Computed values

At the DFT-PBEsol level, rhombohedral YInTeSe (R3m) (remark: doubtful: the gap is so narrow that the bands may be crossed or inverted) shows a calculated minimum direct energy gap of 0.988 eV.
At the B1WC level, Ag2CdGeS4 (I-42m) shows a calculated band-gap energy of 1.46 eV. In experiments on Ag2CdGeS4 (orthorhombic, Pna2_1, Pna21), the band gap is 2.32 eV.
At the PBEsol+DMFT level, tetragonal Fe$_{5}$Ga$_{2}$Si (I4/mmm) ((001)-plane biaxial strain: -0.75%) shows a largest long-lived d-shell local moment in the paramagnetic state of 2.098 μ_B and a largest equal-time local magnetic moment of any d shell of 2.447 μ_B.
At the DFT-r2SCAN level, monoclinic Hg$_{2}$Cd$_{4}$S$_{2}$Te$_{3}$Se (Cm) shows a V/N of 30.9 A^3/atom.
According to DFT-HSE06, hexagonal YbAu$_{2}$ (P6/mmm) has an electronic density of states near the Fermi level (within about 0.2 eV) of 0.232 states/eV per atom and an average v$_{F}$ of 11.60 10⁵ m/s.
At the DFT-PBEsol level, tetragonal Sc$_{5}$Ga$_{3}$ (P4/mmm) shows a mass density of 4.595 g/cm3, an avg. NN distance r$_{NN}$ of 2.886 Å, a unit-cell parameter a of 3.133 Å, a c-axis length of 15.98 Å and a mean Ga-site bond distance (CN = 12) of 2.970 Å.
According to DFT (LDA), Cu2ZnSnSe2Te2 (C2) (+2.25% uniaxial strain along [001]) has an electronic density of states near the Fermi level (within about 0.2 eV) of 0.108 states/eV per atom.
According to PET-OMat-S (machine-learned potential), hexagonal MgZnSi (P6$_{3}$/mmc) has an E$_{f}$ of 0.00 eV atom⁻¹.
At the DFT-HSE06 level, rhombohedral Cu$_{2}$Pb$_{3}$Se$_{3}$Te$_{2}$ (R$\bar{3}$m) shows a calculated band-gap energy of 0.00 eV.
At the DFT-HSE06 level, trigonal RbCrTe$_{2}$O$_{8}$ (P$\bar{3}$) shows a m$_{e}$* of 0.59 mₑ.
At the DFT-PBEsol level, orthorhombic MnPt$_{5}$ (Amm2) (remark: doubtful: a missing or small moment may come from starting with too little spin, or none) shows a net magnetic moment μ of 0.00 μB per atom.
According to HSE06+D3, triclinic C$_{15}$H$_{10}$O$_{2}$ (P$\bar{1}$) has a calculated band-gap energy of 2.57 eV.
According to DFT-PBEsol, BeZrIrAl (F-43m) (remark: doubtful) has an average high-frequency dielectric constant of 23.41 and a long-wavelength refractive index n$_{∞}$ averaged over polarisation directions of 4.839.
According to DFT-PBEsol, Hg3SSe2 (P3m1) has a V/N of 27.8 A^3/atom.
At the MS2 level, ZrSeTe (P21/m) shows an electronic density of states near the Fermi level (within about 0.2 eV) of 0.122 states/eV per atom.
At the DD-r2SCANH level, orthorhombic InAlS$_{2}$Se (Cmc2$_{1}$) shows a calculated minimum direct energy gap of 3.224 eV.
According to LDA (VWN), tetragonal ZrTa$_{2}$Fe$_{3}$ (P4/mmm) ((001)-plane biaxial strain: +2.4%) has a net magnetic moment μ of 0.31 μB per atom.
At the SCAN level, tetragonal Mn3AuN (P-4m2, tetragonal) shows a calculated band-gap energy of 0.00 eV.
At the DFT-PBEsol level, tetragonal Cr$_{8}$Ru (I4/mmm) shows an electronic density of states near the Fermi level (within about 0.2 eV) of 0.986 states/eV per atom.
At the MACE-MPA-0 (machine-learned potential) level, monoclinic SrGaTaO$_{5}$ (C2/c) (remark: without LO-TO splitting) shows a highest-frequency Γ mode without LO–TO splitting of 863 cm⁻¹.
According to CHGNet 0.3.0 (machine-learned potential), La2Zr2O7 (Fd-3m) (+1% biaxial strain in the (001) plane) has a V/N of 14.9 A^3/atom. When unstrained La2Zr2O7 (Fd-3m) is measured, the volume is 14.35 Å³/atom (diffraction).
According to SCAN, tetragonal Ba$_{2}$SeH$_{2}$ (I4/mmm) (remark: doubtful) has a hole effective mass m$_{h}$* harmonically averaged over directions of 2.493 mₑ.
At the r2SCAN+D3(BJ) level, C28H12F4N4O2S2 (P-1) (at 1 GPa) (remark: doubtful: two programs disagree under rVV10) shows a m$_{e}$* of 1.57 mₑ.
At the SevenNet-l3i5 (machine-learned potential) level, tetragonal LaPtPdIn$_{2}$ (P4/nmm) (sheared by +2.25% between the [110] and [001] axes) shows an energy difference ΔE with respect to the unstrained lattice of 0.358 meV atom⁻¹ and a shear stress τ of 0.221 GPa.
According to DFT-HSE06, Sc5Fe4Cu (P4/mmm) (remark: doubtful: the cell isn't fully relaxed) has an electronic density of states near the Fermi level (within about 0.2 eV) of 0.641 states/eV per atom, a degree of spin polarisation around E$_{F}$ of -14.35 % and a largest single-site spin moment (m$_{max}$) of 3.241 μ_B.
At the DFT-r2SCAN level, double perovskite Cs$_{2}$NaSmCl$_{6}$ shows an electronic density of states near the Fermi level (within about 0.2 eV) of 0.835 states/eV per atom, a degree of spin polarisation around E$_{F}$ of 100 % and a largest single-site spin moment (m$_{max}$) of 4.979 μ_B.
According to r2SCAN+SOC, Ti3Sn (Pm-3m) (+2.4% biaxial strain in the (110) plane, other dimensions held) has an electronic density of states near the Fermi level (within about 0.2 eV) of 1.272 states/eV per atom, an average v$_{F}$ of 1.767 10⁵ m/s, an energy difference ΔE with respect to the unstrained lattice of 17.87 meV atom⁻¹ and a mean in-plane normal stress in the tension-positive convention of 6.328 GPa.
According to GFN1-xTB (tight binding), ZrMo3S8 (Imm2) (-2% biaxial strain in the (010) plane) (remark: doubtful: it relaxed to a cell whose proportions differ from the given one's by over 8%) has an energy difference ΔE with respect to the unstrained lattice of 8.287 meV atom⁻¹ and a mean in-plane normal stress in the tension-positive convention of -3.687 GPa.
At the DFT-r2SCAN level, C7H5Cl2NO2 (P-1) (on the lattice of C7H5Br2NO2) shows a calculated band-gap energy of 2.94 eV.
At the DFT-HSE06 level, orthorhombic Mn$_{4}$Pt$_{2}$CuAg (C222) shows an electronic density of states near the Fermi level (within about 0.2 eV) of 0.292 states/eV per atom, a degree of spin polarisation around E$_{F}$ of 2.00 % and a largest single-site spin moment (m$_{max}$) of 4.291 μ_B.
At the DFT-r2SCAN level, tetragonal YbBi$_{2}$O$_{4}$I (P4/mmm) shows an E$_{f}$ of -1.81 eV atom⁻¹.
At the DFT-PBEsol level, inverse Heusler Mn$_{2}$CoGe (F$\bar{4}$3m) (remark: doubtful) shows a local orbital moment on the most magnetic species of 0.018 μ_B.